Calculated properties

- filled skutterudite LaFe4P12, uniaxial strain ε = -2.4% along [111]: RPBE density of electronic states g(E) within roughly 0.4 eV on either side of the Fermi level 0.301 states/eV per atom
- ordered Hf0.25Ti0.75Si (Pm), (001)-plane biaxial strain: +3%: PET-MAD-S 1.6 (machine-learned potential) average volume per atom 16 Å3/atom
- Zr2CoNiSi4 (Pm): CHGNet 0.3.0 (machine-learned potential) average volume per atom 15 Å3/atom
- Zn2NCl (P-4m2): PBEsol theoretical density 4.408 g/cm3, mean distance to the closest neighbouring atom 2.117 Å, lattice constant a 3.329 Å, c-axis length 6.126 Å, average distance from the Zn site to its 2 nearest neighbors 1.936 Å
- Sn3GeSi3 (Cm), +0.75% shear, axes [001] and [010]: PBEsol density of electronic states g(E) within roughly 0.4 eV on either side of the Fermi level 0.084 states/eV per atom, elastic strain energy 0.188 meV/atom, σ_shear 0.322 GPa
- Co2Ni3Si10 (C2/m): PBE density of electronic states g(E) within roughly 0.4 eV on either side of the Fermi level 0.184 states/eV per atom
- ZnGa2S2Se2 (Cmm2): r²SCAN (remark: doubtful: it includes the strain energy of another functional's geometry) ΔE_f -0.8 eV atom⁻¹
- W4Mo3 (Fmm2), uniaxial [010] strain of +2%, laterally clamped: PBEsol density of electronic states g(E) within roughly 0.2 eV on either side of the Fermi level 0.519 states/eV per atom, elastic strain energy 9.088 meV/atom, tension-positive uniaxial stress 9.553 GPa
- NbMo2N3 (P-6m2): PET-OMat-S (machine-learned potential) average volume per atom 10 Å3/atom
- chalcopyrite ZnGeAs2: PBE lattice constant a 5.754 Å, c-axis length 11.37 Å, theoretical density 5.079 g/cm3, mean distance to the closest neighbouring atom 2.481 Å, closest interatomic contact involving zinc 2.482 Å [observed: a = 5.671, c = 11.153 Å (chalcopyrite, 298 K), density 5.26 g/cm³ (298 K, pycnometry)]
- SnSSe (Cc), +1.6% uniaxial strain along [010], other dimensions held: LDA effective mass of electrons 0.26 m_e
- stannite-type Cu2ZnGeTe4, (100)-plane biaxial strain: +2%: r²SCAN average volume per atom 28 Å3/atom
- BaCaBi (I4/mmm): SevenNet-0 (machine-learned potential) (remark: without LO-TO splitting) highest phonon wavenumber at q = 0 (without LO–TO splitting) 157 cm-1
- GdOs2Si2 (I4/mmm): r2SCAN+rVV10 density of electronic states g(E) within roughly 0.2 eV on either side of the Fermi level 0.548 states/eV per atom, spin polarization near the Fermi level -11.84 %, highest spin magnetic moment among all atomic sites 6.824 μ_B
- TiNbCo4 (Pmma): r²SCAN (remark: doubtful) average volume per atom 13 Å3/atom
- Sr2SnZrS2O4 (I4/m): AM05 ΔE_f -2.2 eV atom⁻¹
- TiTaSi2 (P-6m2): r²SCAN average volume per atom 15 Å3/atom
- Ga3P2As (P3m1): r2SCAN+D3(BJ) theoretical min. direct gap 1.720 eV
- ordered Sn0.25Si0.25Ge0.5 (P31m), (0001)-plane biaxial strain: +3%: PET-OMat-S (machine-learned potential) average volume per atom 27 Å3/atom
- ordered W0.5Mo0.5S2, two-dimensional crystal: LDA EA 4.2 eV
- Zn2PBr (P3m1), constrained to the Zn2PCl lattice: PBE+D3(BJ) theoretical E_g 0.0 eV
- InC (Fm-3m): r²SCAN theoretical density 7.634 g/cm3, mean distance to the closest neighbouring atom 2.398 Å, lattice constant a 4.796 Å, average distance from the C site to its 6 nearest neighbors 2.398 Å
- KCuZrS3 (Cmcm), (100)-plane biaxial strain: +1%: PBE average volume per atom 22 Å3/atom
- SrNb2O6 (P4/mmm), (001)-plane biaxial strain: +2.25%: PBEsol (remark: doubtful) effective mass of electrons 0.40 m_e
- KTi2CP (P4mm), (110)-plane biaxial strain: -2.25%: r²SCAN elastic strain energy 8.748 meV/atom, average in-plane stress (tensile positive) -2.925 GPa
- La2NiZrO6 (P4/mmm): PBE net spin moment 0.1 μB/atom
- WZrS4, two-dimensional crystal, +1% in-plane uniaxial strain perpendicular to the shortest lattice vector, other dimensions fixed: PBE WF 6.1 eV
- ordered Ba0.5Ca0.5Si2 (P-3m1): PET-OMat-S (machine-learned potential) frequency of the lowest Γ-point optical mode (negative values denote imaginary frequencies) 101.2 cm-1
- CsLiMoO4 (F-43m): PBE0@PBE theoretical min. direct gap 6.846 eV [observed: optical gap 4.2 eV (single crystal, optical absorption edge)]
- Hf5SiN8 (I-4): PBEsol (remark: doubtful: it includes the strain energy of another functional's geometry) ΔE_f -1.4 eV atom⁻¹
- TiNbSi4 (Amm2), +1.5% uniaxial strain along [001]: PET-OMat-S (machine-learned potential) elastic strain energy 1.713 meV/atom, tension-positive uniaxial stress 2.445 GPa
- Sn2Ge3Si7 (Cm): PET-MAD-S 1.6 (machine-learned potential) average volume per atom 23 Å3/atom